hexagonal HfWSe2Te2 (#187) / r2SCAN+rVV10 / DOS within ~0.2 eV of E_F 0.287 states/eV per atom
monoclinic LaYTa2O8 (#3), +2.4% biaxial strain in the (001) plane, other dimensions held / DD-RSH-CAM / theoretical min. direct gap 7.070 eV
SiGe (P3m1) / DFT-PBEsol (remark: without LO-TO splitting) / highest Γ-point phonon frequency 409 cm^-1; vs experimental value: Si0.5Ge0.5 (diamond-type random alloy, Fd-3m): highest zone-centre phonon = 490 cm⁻¹ (film, 300 K, Raman scattering)
tetragonal La3Zn2Al (#123) / DFT (r2SCAN) / DOS within ~0.4 eV of E_F 0.857 states/eV per atom / Γ-point frequency of the computational cell's topmost phonon branch 221.5 cm^-1
cubic Rb2Pt (#225) / DFT-PBEsol / K_0 16 GPa
cubic NaAg3ZrTe4 (#215) / DFT (r2SCAN) (remark: without LO-TO splitting) / highest Γ-point phonon frequency 232 cm^-1
monoclinic CuRuCo4Ni4 (#10) / MACE-MPA-0 (machine-learned potential) / K_0 202 GPa
monoclinic Sr4TeSI2 (#10) / DFT-PBEsol / E_form -1.65 eV atom⁻¹